Computed values

With HSE06, we obtain for monoclinic ZnAg2SiO4 (space group Pc) ((010)-plane biaxial strain: +0.5%) a calculated smallest direct gap of 2.348 eV. Calculations on orthorhombic ordered CaIn3Si0.5Ge0.5 (space group Amm2) with optB88-vdW (remark: doubtful: it includes the strain energy of another functional's geometry) yield a formation energy of -0.11 eV per atom. With PBEsol, we obtain for tetragonal InFe7CN (space group P4/nmm) a net magnetic moment of 1.04 μB per atom. Calculations on tetragonal ordered Ge0.875Si0.125 (space group P-4m2) ((001)-plane biaxial strain: -2.4%) with GW (G0W0@PBE) yield a calculated band gap of 0.61 eV. With RS-DDH, we obtain for monoclinic C7H8N4S (space group P21) ((001)-plane biaxial strain: -3%) a calculated smallest direct gap of 5.082 eV. Calculations on hexagonal Co5Ir (space group P-62m) with r2SCAN yield a net magnetic moment of 1.62 μB per atom. With HISS, we obtain for an ultrathin sheet of NpSO5 an ionization potential of 9.04 eV. Calculations on tetragonal NbCu3Te4 (space group I-42m) with r2SCAN yield a bulk modulus of 58 GPa. With PBEsol, we obtain for Pb4Sn3S6Se (space group Cm) (-1% uniaxial strain along [010]) a volume of 25.0 Å³ per atom. Calculations on monoclinic Ni3Fe4Pt (space group C2) (+3% [100] uniaxial strain) with HSE06 yield a density of states within about 0.2 eV of the Fermi level of 0.296 states/eV per atom, a spin polarisation near the Fermi level of -32.11 % and a largest spin moment on one atom of 3.315 μB. With r2SCAN, we obtain for orthorhombic NbGe (space group Immm) a density of 7.794 g/cm³, a mean distance to the nearest neighbour of 2.580 Å, a lattice constant a of 3.428 Å, a lattice constant b of 5.195 Å, a lattice constant c of 7.922 Å and a mean distance from the Nb site to its 6 nearest neighbours of 2.691 Å. With HSE06, we obtain for SrCaSn2O6 (space group P4/mmm) (on the lattice of BaCaSn2O6) a calculated band gap of 3.03 eV. Calculations on hexagonal BaS (space group P63/mmc) with PBEsol yield a shear modulus (Hill average) of 23.06 GPa, a Young's modulus (Hill average) of 59.07 GPa, an elastic constant C11 of 67.22 GPa, an elastic constant C12 of 34.18 GPa and an elastic constant C13 of 25.84 GPa. Calculations on rhombohedral NiRaCl6 (space group R-3m) with r2SCAN yield a bulk modulus of 27 GPa. With SevenNet-l3i5 (machine-learned potential), we obtain for tetragonal Pb4AlAu3Sr2 (space group P-4m2) a formation energy of -0.36 eV per atom. With r2SCAN, we obtain for PbSb2O6 (space group P-31m) (at 5 GPa) a change in volume of -4.651 %. Calculations on tetragonal ordered Fe3Sn0.5Si0.5 (space group P4/mmm) with MACE-MPA-0 (machine-learned potential) yield a volume of 12.4 Å³ per atom. With r²SCAN+D3(BJ), we obtain for tetragonal Al2Te3 (space group I41md) a mean electron effective mass of 0.39 electron masses. With HSE06, we obtain for orthorhombic Zn4RhIrSr2 (space group Amm2) a volume of 21.8 Å³ per atom. With r²SCAN+rVV10, we obtain for triclinic Mo2Ag2O7 (+2% biaxial strain parallel to (100), zero out-of-plane strain) a calculated band gap of 1.82 eV. As measured, unstrained Mo2Ag2O7 (P-1) has a band gap of 2.63 eV (diffuse reflectance). Calculations on C7H6N2O8 (space group C2) with rVV10 yield a formation energy of -0.53 eV per atom. Calculations on tetragonal Hf4MgN5 (space group I4/m) with MACE-MPA-0 (machine-learned potential) yield a lowest optical phonon at the zone centre (negative if imaginary) of 88.58 cm⁻¹. Calculations on tetragonal ordered CaSn0.5Si0.5P2 (space group I-4) with r2SCAN yield a calculated smallest direct gap of 2.187 eV. With r2SCAN, we obtain for cristobalite-type GeO2 (space group P41212) (-0.8% [110] uniaxial strain) a hole mass (harmonic mean over directions) of 2.660 m_e, an energy relative to the unstrained cell of 0.096 meV/atom and a uniaxial stress, positive in tension of -0.262 GPa.